Calculated properties

Nb2PtCo3 [R-3m, no. 166] | r2SCAN | lattice constant a: 4.774 angstrom | unit-cell parameter c: 12.26 angstrom | crystal density: 11.48 g/cm^3 | mean distance to the closest neighbouring atom: 2.533 angstrom | smallest first-neighbour distance of niobium: 2.787 angstrom | largest Nb–ligand distance in the first coordination shell: 3.009 angstrom
Y2Sc2O [P4/mmm, no. 123], external pressure of 2 GPa | r2SCAN | lattice constant a: 5.021 angstrom | unit-cell parameter c: 4.232 angstrom | crystal density: 4.416 g/cm^3 | mean distance to the closest neighbouring atom: 2.507 angstrom | smallest first-neighbour distance of oxygen: 2.116 angstrom | largest O–ligand distance in the first coordination shell: 2.116 angstrom
Hf4SnS4Se6 [P3m1, no. 156], ε_[1-100] = +2%, uniaxial | r2SCAN+rVV10 | lattice constant a: 3.766 angstrom | unit-cell parameter c: 30.35 angstrom | crystal density: 6.468 g/cm^3 | mean distance to the closest neighbouring atom: 2.615 angstrom | smallest first-neighbour distance of hafnium: 2.546 angstrom | largest Hf–ligand distance in the first coordination shell: 2.692 angstrom
Zr3ReAl3Si2 [P-62m, no. 189], ε_[0001] = +2%, uniaxial | r2SCAN | lattice constant a: 6.565 angstrom | unit-cell parameter c: 4.193 angstrom | crystal density: 6.335 g/cm^3 | mean distance to the closest neighbouring atom: 2.655 angstrom | smallest first-neighbour distance of silicon: 2.567 angstrom | largest Si–ligand distance in the first coordination shell: 2.864 angstrom
MnNi6Zn [P-6m2, no. 187], ε_[1-100] = -1.2%, uniaxial | r2SCAN | lattice constant a: 4.996 angstrom | unit-cell parameter c: 4.083 angstrom | crystal density: 8.815 g/cm^3 | mean distance to the closest neighbouring atom: 2.468 angstrom | smallest first-neighbour distance of nickel: 2.445 angstrom | largest Ni–ligand distance in the first coordination shell: 2.595 angstrom
CoNi2Pd [P4/mmm, no. 123], +1% isotropic strain within the (001) plane | PBEsol | lattice constant a: 2.589 angstrom | unit-cell parameter c: 6.924 angstrom | crystal density: 10.12 g/cm^3 | mean distance to the closest neighbouring atom: 2.466 angstrom | smallest first-neighbour distance of cobalt: 2.425 angstrom | largest Co–ligand distance in the first coordination shell: 2.589 angstrom
Hf2Zr5C3N4 [R3m, no. 160], external pressure of 4 GPa | r2SCAN | lattice constant a: 3.252 angstrom | unit-cell parameter c: 55.77 angstrom | crystal density: 8.828 g/cm^3 | mean distance to the closest neighbouring atom: 2.280 angstrom | smallest first-neighbour distance of zirconium: 2.273 angstrom | largest Zr–ligand distance in the first coordination shell: 2.352 angstrom
In3AsSb2 [Cm, no. 8], ε_[010] = +1.6%, uniaxial | PBEsol | lattice constant a: 6.480 angstrom | length of lattice vector b: 5.791 angstrom | unit-cell parameter c: 8.371 angstrom | crystal density: 7.229 g/cm^3 | mean distance to the closest neighbouring atom: 2.894 angstrom | smallest first-neighbour distance of indium: 2.817 angstrom
LiOsCl6 [R-3m], at 1 GPa | r2SCAN | lattice constant a: 6.543 angstrom | unit-cell parameter c: 17.91 angstrom | crystal density: 3.075 g/cm^3 | mean distance to the closest neighbouring atom: 2.469 angstrom | mean distance between the Cl site and its first-shell neighbors: 2.299 angstrom
NiRu3Co2 [Amm2], +1.5% biaxial strain in the (100) plane | r2SCAN | lattice constant a: 4.106 angstrom | length of lattice vector b: 2.669 angstrom | unit-cell parameter c: 13.70 angstrom | crystal density: 10.61 g/cm^3 | mean distance to the closest neighbouring atom: 2.551 angstrom | smallest first-neighbour distance of ruthenium: 2.547 angstrom
C12H8O4S4 [C2221], -1.2% biaxial strain in the (001) plane | r2SCAN+D3(BJ) | lattice constant a: 3.889 angstrom | length of lattice vector b: 29.41 angstrom | unit-cell parameter c: 10.32 angstrom | crystal density: 1.938 g/cm^3 | mean distance to the closest neighbouring atom: 1.261 angstrom | smallest first-neighbour distance of oxygen: 0.974 angstrom [observed: C12H8O4S4 (C2221): a = 3.999, b = 29.96, c = 10.493 Å (293 K, diffraction, on the paper's own axes)]
β-V2O5 [P21/m], +1% biaxial strain in the (001) plane | r2SCAN+D3(BJ) | lattice constant a: 6.320 angstrom | length of lattice vector b: 3.584 angstrom | unit-cell parameter c: 6.962 angstrom | crystal density: 3.830 g/cm^3 | mean distance to the closest neighbouring atom: 1.703 angstrom | smallest first-neighbour distance of vanadium: 1.576 angstrom [observed: V2O5 (beta, monoclinic high-pressure polymorph, P21/m): a = 7.114 Å (powder, crystal structure data from earlier work, on the paper's own axes); unstrained V2O5 (Pmmn): density 3.35 g/cm³ (298 K)]
CrIr7 [Fm-3m] | PBEsol | lattice constant a: 7.619 angstrom | crystal density: 20.99 g/cm^3 | mean distance to the closest neighbouring atom: 2.694 angstrom | smallest first-neighbour distance of chromium: 2.694 angstrom | largest Cr–ligand distance in the first coordination shell: 2.694 angstrom
CdTl4P4Se [R3m, no. 160], ε_[1-100] = +1.2%, uniaxial | r2SCAN | lattice constant a: 4.316 angstrom | unit-cell parameter c: 52.58 angstrom | crystal density: 6.710 g/cm^3 | mean distance to the closest neighbouring atom: 2.604 angstrom | smallest first-neighbour distance of cadmium: 2.531 angstrom | largest Cd–ligand distance in the first coordination shell: 2.688 angstrom
Co6CAs2 [P-31m, no. 162], external pressure of 10 GPa | PBEsol | lattice constant a: 4.444 angstrom | unit-cell parameter c: 5.701 angstrom | crystal density: 8.779 g/cm^3 | mean distance to the closest neighbouring atom: 1.950 angstrom | mean distance between the Co site and its first-shell neighbors: 1.841 angstrom
Ag2CuF4 [Cmce, no. 64], +1% isotropic strain within the (001) plane | r2SCAN | lattice constant a: 9.320 angstrom | crystal density: 5.447 g/cm^3 | mean distance to the closest neighbouring atom: 2.036 angstrom | smallest first-neighbour distance of silver: 2.404 angstrom